Computed values

orthorhombic Cs2Se3 (Cmc2_1, No. 36); GW (G₀W₀@PBE); computed band gap: 1.76 eV
orthorhombic SnSi2 (Imm2, No. 44), applied [010]–[001] shear of +3.38%; PBE0@PBE; computed band gap: 1.40 eV
orthorhombic MoReS2Te2 (Pmn2_1, No. 31); rev-vdW-DF2; computed band gap: 0.00 eV
hexagonal TiSi2C3 (P6_3mc, No. 186); GW (G₀W₀@PBE); computed band gap: 1.74 eV
Cd6Se5Te (R3), +2% uniaxial strain along [0001]; r2SCAN+D3(BJ); computed band gap: 1.01 eV
rhombohedral SrY2SnO6 (R32, No. 155), at the lattice parameters of SrBi2SnO6; HSE06@PBE; computed band gap: 2.75 eV
trigonal Zn3S2Se (P-3m1, No. 164); HSEsol; computed band gap: 0.00 eV
trigonal ordered Ga0.75Al0.25N (P3m1, No. 156), +0.8% strain applied along the [0001] axis; LDA; computed band gap: 2.29 eV [measured: Ga0.75Al0.25N (alloy, P63mc): band gap = 3.95 eV (film, 106 nm, 300 K, spectroscopic ellipsometry)]
cubic perovskite SrSnO3; HSEsol; computed band gap: 2.56 eV [measured: SrSnO3 (Pnma): band gap = 4.1 eV]
orthorhombic ZrPtCo5Ge6 (Cmm2, No. 35); PBE; computed band gap: 0.00 eV
monoclinic Cu4In3GaO8 (P2/m, No. 10), at 6 GPa; PBE; computed band gap: 0.39 eV
monoclinic InS (C2/m, No. 12); r2SCAN+D3(BJ); computed band gap: 1.15 eV [measured: InS (orthorhombic, Pnnm): band gap = 2.11 eV (single crystal, 10 K, optical absorption)]
MoW3Se8, sheet, +3% biaxial strain in its plane; PBEsol; computed band gap: 1.31 eV
InGaAl2N4 (I-42m), +2.25% shear strain between [100] and [001]; HSE06@PBE; computed band gap: 2.91 eV
tetragonal Ba2SrTi3O9 (P4mm, No. 99), +0.5% (100) biaxial strain; AM05; computed band gap: 1.74 eV
ordered W0.5Mo0.5Se2, 2D sheet, biaxial strain ε∥ = +1.2%; GFN1-xTB (tight binding); computed band gap: 1.49 eV
monoclinic Sn4AsF4Cl (Cm, No. 8), at 1.5 GPa; HSE06 (remark: doubtful: the step to a band edge, which was taken from another method's bands, may not hold here); computed band gap: 0.70 eV
tetragonal YTaO4 (P-4m2, No. 115); PBEsol; computed band gap: 2.35 eV [measured: YTaO4 (phase not stated): optical gap = 5.0 eV (luminescence excitation spectrum)]
tetragonal SrAgSF (P4/nmm, No. 129), -3.6% uniaxial deformation along [001], cell otherwise fixed; HSE06@PBE; computed band gap: 2.48 eV
cuprite Cu2O, -0.75% strain applied along the [001] axis; PBE+D3(BJ); computed band gap: 0.52 eV [measured: unstrained Cu2O (Pn-3m): band gap = 2.1 eV (298 K)]
orthorhombic HfO2 (Pca2_1, No. 29); LAK; computed band gap: 5.23 eV [measured: HfO2 (phase not stated): band gap = 5.8 eV]
HfTiMo2CN3 (P3m1); PBE; computed band gap: 0.00 eV
cubic PrO2, at 8 GPa; HSE03; computed band gap: 0.00 eV [measured: PrO2 (fluorite, Fm-3m) at ambient pressure: band gap = 2.0 eV (powder, diffuse reflectance)]
Mg3Cd5 (P3m1), +1.5% uniaxial strain along [1-100]; PBE; computed band gap: 0.00 eV